formula  symmetry  case  lab value  theory  remark  result
cadmium(II) sulfide (10-10) surface  No. 186  7.3 Å film  CdS (wurtzite, P63mc): electron affinity = 4.73 eV  HSE06  -  electron affinity 4.09 eV
A-type lanthanum(III) oxide (0001) surface  -  12.1 Å film  -  PBEsol  -  mean distance to the nearest neighbour 2.414 Å; distance between the film's outermost nuclei 10.21 Å; shortest distance between two atoms 2.337 Å
germanium diselenide  No. 43  -  -  PET-MAD-S 1.6+D3(BJ) (machine-learned potential)  -  volume 29.1 Å³ per atom
Ga2Sb4Se6Te3  No. 8  2D sheet, 1 layer  -  PBE+D3(BJ)  -  electron effective mass 0.42 electron masses
O6SiSnZn2  No. 146  Cu_Zn (6-fold site), 1 in 8  -  PBE  -  lattice constant a 5.134 Å; lattice constant c 13.94 Å; mean distance from the doped site to its 6 nearest neighbours 2.155 Å; change in volume per atom -0.117 %
GeNi2Si  No. 26  -  -  r²SCAN  -  density of states within about 0.4 eV of the Fermi level 0.270 states/eV per atom
HfSe6SnZr  -  neutral V_Hf in a sheet, 36-atom cell  -  PBE  -  net spin moment of the cell 1.973 μB; largest spin moment on one atom 0.317 μB
C4Si3Ta  No. 156  -  -  PBEsol  -  density of states within about 0.4 eV of the Fermi level 0.286 states/eV per atom
InN2Y  No. 44  Cd_Y (site 3 of 4), 1 in 8  -  r2SCAN+D3(BJ)-ATM  -  largest spin moment on one atom 0.140 μB
Al2As3In3P2  No. 8  neutral V_As (site 2 of 3), 30-atom cell, from the pure elements  -  r²SCAN  doubtful  formation energy 4.18 eV
SnPbGe2  R3m  (11-20) surface, 8.9 Å film  -  PBE  -  surface energy 0.57 J/m²
As2CrV  No. 26  -  -  PET-OMat-S (machine-learned potential)  -  volume 15.4 Å³ per atom
hexagonal close-packed ruthenium metal (0001) surface  -  17.2 Å film  -  PBE  -  density of states within about 0.2 eV of the Fermi level 1.018 states/eV per atom
gamma-germanium(IV) nitride  No. 227  -  -  PET-MAD-S 1.6 (machine-learned potential)  -  volume 9.9 Å³ per atom
ditungsten boride  No. 140  neutral H_i, 24-atom cell  -  vdW-DF-cx  -  density of states within about 0.4 eV of the Fermi level 0.515 states/eV per atom
Cu2FeGeS4  I-42m  Nb substituting for Ge, 1 in 4  -  SevenNet-0 (machine-learned potential)  not the ground state  substitution energy -0.80 eV
CaGe (001) surface  No. 63  7.9 Å film  -  PBE  -  density of states within about 0.2 eV of the Fermi level 0.442 states/eV per atom
AlInO4Zn  No. 74  -  -  PBEsol  -  lattice constant a 5.916 Å; lattice constant b 6.119 Å; lattice constant c 8.589 Å; density 5.793 g/cm³; mean distance to the nearest neighbour 1.974 Å; mean distance from In to its 6 nearest neighbours 2.143 Å
GaAlO3  -  (100) film, about 12 Å thick (on the ordered crystal's own axes), with Sc for the outermost Al  -  revPBE  -  ionization energy 6.38 eV
ZrOS  P213  (001) surface, 11.4 Å film  -  HSE06  -  electron affinity 2.39 eV
S2SeTeZr2  -  2D sheet  -  PBEsol  -  ionization energy 5.37 eV
SSe3W2  No. 31  2D sheet, 2 layers  -  PBE+D3(BJ)  -  cleavage energy 0.60 J/m²
wurtzite gallium(III) nitride (10-10) surface  -  11.0 Å film  electron affinity = 4.06 eV ((10-10) face, scanning tunnelling spectroscopy in vacuum)  PBE  -  electron affinity 3.98 eV
dhcp aluminum  No. 194  -  -  PW91  -  density of states within about 0.2 eV of the Fermi level 0.409 states/eV per atom; mean Fermi velocity 13.05 10⁵ m/s
S4Ta2Zn  No. 164  2D sheet, 1 layer  -  LDA  doubtful: the gap is so narrow that the bands may be crossed or inverted  calculated smallest direct gap 0.952 eV
Pt2Sn3  P63/mmc  (0001) surface, 13.0 Å film  -  PBEsol  -  work function 3.94 eV
fluorite-type lutetium dihydride (111) surface  -  11.6 Å film  -  PBE  -  surface energy 0.87 J/m²
GePbSi8  No. 8  -  -  PBEsol  doubtful  density of states within about 0.4 eV of the Fermi level 0.115 states/eV per atom
cadmium(II) chloride  No. 166  2D sheet, 2 layers  -  HSE06@PBE  -  electron affinity 3.81 eV
Sc2Ge2SeS4  P3m1  -  -  rev-vdW-DF2  -  formation energy -1.20 eV per atom
hexagonal close-packed metallic lithium  -  -  -  LDA  -  density of states within about 0.4 eV of the Fermi level 0.447 states/eV per atom
andalusite (Al2O5Si)  -  neutral V_O (site 1 of 4), 32-atom cell, from the pure elements  -  PBE  -  formation energy 5.81 eV